Computed values

r2SCAN+D4 predicts that Se substituting for O (Se_O) in CuLi2O2 (space group #12) (1 in 12) has a total spin moment m_s of the cell of 6 μ_B and a maximum atom-resolved spin moment of 0.644 μ_B.
r2SCAN predicts that Ag4In4Se5S3 (space group P1) has a m_e* of 0.09 m_e.
HSE06 predicts that neutral Ga on the Au site (Ga_Au) in GaZnAu2Sr (space group #119) (25-atom cell, from the pure elements) (remark: doubtful: it includes the strain energy of another functional's geometry) has a formation energy E_f of 0.2 eV.
PBEsol gives Li substituting for Mg (Li_Mg) in Ni2LaMgP2 (space group #164) (1 in 4) a substitutional energy of -0.2 eV.
PET-OMat-S (machine-learned potential) predicts that Pt2LaGe (space group #62) (remark: without LO-TO splitting) has a highest optical phonon frequency at Γ of 211 cm-1.
optB86b-vdW gives the (100) surface of CaAlSiN3 (space group P21) (14.7 Å film) a calculated bandgap energy of 2.1 eV. When bulk CaAlSiN3 (alloy, Cmc21) is measured, the band gap is 5.0 eV.
HSE06 predicts that the (110) surface of GeSi3 (space group #122) (3.9 Å film, hydrogen-capped) has a calculated direct gap E_g,dir of 2.837 eV.
PBEsol predicts that a neutral Fe monovacancy (V_Fe) in ZnFeTa4 (space group #124) (24-atom cell) has an average DOS within approximately ±0.4 eV of the Fermi level of 1.039 states/eV per atom.
BEEF-vdW predicts that the (10-10) surface of CaHgSn (space group P63mc) (8.3 Å film) has an average DOS within approximately ±0.2 eV of the Fermi level of 0.635 states/eV per atom.
HSE06 gives Cl substituting for B (Cl_B) in CuAl2-type Cr2B (12.5% Cl) an average DOS within approximately ±0.4 eV of the Fermi level of 0.498 states/eV per atom.
r2SCAN predicts that the (100) surface of PdRh2La2 (space group #127) (3.7 Å film) has a surface formation energy of 1.1 J m⁻².
HISS gives a neutral Cl monovacancy (V_Cl) (site 2 of 2) in MoO2Cl2 (space group #9) (30-atom cell) (remark: doubtful) a calculated largest eigenvalue gap in the neighborhood of the Fermi level of 2.260 eV.
PBEsol gives Hg substituting for Zn (Hg_Zn) in In5Zn2Zr4 (space group #10) (25% Hg) an average DOS within approximately ±0.4 eV of the Fermi level of 0.498 states/eV per atom.
r2SCAN gives a neutral Ni monovacancy (V_Ni) in Ni2Rh3Hf3B (space group #189) (27-atom cell) a mean outward relaxation of the nearest neighbours around the defect of -0.034 Å and a maximum change in position of a host atom of 0.075 Å.
PBEsol gives BiBO3 (space group #14) a volume of 13 Å³/atom. Experimentally, it has a volume of 13.07 Å³/atom (diffraction).
PBEsol gives La5NO2Se2S2 (space group C2/m) a volume of 22 Å³/atom.
HSE06 gives alpha-Sr2VO4 (space group I4/mmm) a maximum atom-resolved spin moment of 0.960 μ_B.
HISS predicts that the (110) surface of Sn2In2Ag (space group #107) (11.5 Å film) has an average DOS within approximately ±0.2 eV of the Fermi level of 0.371 states/eV per atom.
HISS predicts that a neutral Re monovacancy (V_Re) (4-fold site) in Re2Mo2S5Te3 (space group #6) (48-atom cell) has an average DOS within approximately ±0.4 eV of the Fermi level of 0.255 states/eV per atom.
HISS gives Ra2ZrO4 (space group I4/mmm) a calculated direct gap E_g,dir of 5.569 eV.
HSE06 predicts that Mg substituting for Sn (Mg_Sn) in SnZn2Ru4Ge (space group #123) (1 in 4) has a substitutional energy of 1.3 eV.
HSEsol gives an atomically thin sheet of Bi3S4 (space group #166) (2 layers) a calculated bandgap energy of 0.0 eV.
PBEsol predicts that the (100) surface of SnSi2Ge3 (space group #12) (17.2 Å film, hydrogen-capped) has an ionization potential of 4.4 eV.
MS-PBEl gives Br substituting for O (Br_O) (site 3 of 5) in K2MgH4Cr2O10 (space group #2) (1 in 20) (remark: doubtful: it includes the strain energy of another functional's geometry) a substitutional energy of 2.1 eV.